First-principles data

Q: What does r2SCAN give for YAl3N4 (space group Cmc21)?
A: The volume is 11.5 Å³ per atom.

Task: estimate the r2SCAN result for Ag2PdAl (space group P2/m).
Answer: volume 15.8 Å³ per atom

Q: What does r2SCAN+rVV10 give for Bi2SnO4 (space group P1)?
A: The volume is 17.2 Å³ per atom.

Task: estimate the r2SCAN result for V3Tc3MnRu (space group R-3m).
Answer: volume 13.5 Å³ per atom

Q: What does r2SCAN give for SrRh2O4 (space group I41/amd) (treated as non-magnetic)?
A: The volume is 12.7 Å³ per atom.

Q: What does r2SCAN+U give for La2CuNiO5 (space group P2/c)?
A: The volume is 13.0 Å³ per atom.

Task: estimate the r2SCAN result for CaFe2(CO3)4 (space group P-1).
Answer: volume 11.1 Å³ per atom

Task: estimate the r2SCAN result for Lu3FeCo2C3 (space group P-4m2).
Answer: volume 14.4 Å³ per atom

Q: What does r2SCAN give for HfMn4Si3 (space group Cmcm)?
A: The volume is 13.4 Å³ per atom.

Task: estimate the r2SCAN result for MoCu6 (space group P3).
Answer: volume 12.1 Å³ per atom

Task: estimate the r2SCAN result for Cu2Zn2O3 (space group P63/mmc).
Answer: volume 10.0 Å³ per atom

Task: estimate the SCAN result for Cs26Al2P6Te7 (space group P-3).
Answer: volume 47.1 Å³ per atom

Q: What does r2SCAN give for LiCo6P4 (space group P-6m2)?
A: The volume is 11.0 Å³ per atom.

Task: estimate the r2SCAN+U result for FeF3 (space group I41/amd).
Answer: volume 13.8 Å³ per atom
In the lab, FeF3 (R-3c) shows a volume of 12.98 Å³/atom (diffraction).

Q: What does r2SCAN give for Hf2Sn4Ta2O13 (space group P1)?
A: The volume is 14.7 Å³ per atom.

Task: estimate the r2SCAN result for NdFe10Si2 (space group Immm).
Answer: volume 13.2 Å³ per atom